MACE-MPA-0 (machine-learned potential) gives W4Nb3 (R3m) (remark: without LO-TO splitting) a highest optical phonon frequency at Γ of 247 1/cm. PET-OMat-S+D3(BJ) (machine-learned potential) predicts that 2H-GaS (remark: without LO-TO splitting) has a highest optical phonon frequency at Γ of 357 1/cm. Experiment gives it a highest zone-centre phonon of 359 cm⁻¹ (layered hexagonal, Raman spectroscopy). GGA-PBEsol predicts that monoclinic In5AsSb4 (No. 8) (remark: without LO-TO splitting) has a highest optical phonon frequency at Γ of 204 1/cm. GFN1-xTB (tight binding) gives B5N3PAs (Imm2) (+0.75% shear strain between [001] and [100]) (remark: without LO-TO splitting) a highest optical phonon frequency at Γ of 984 1/cm.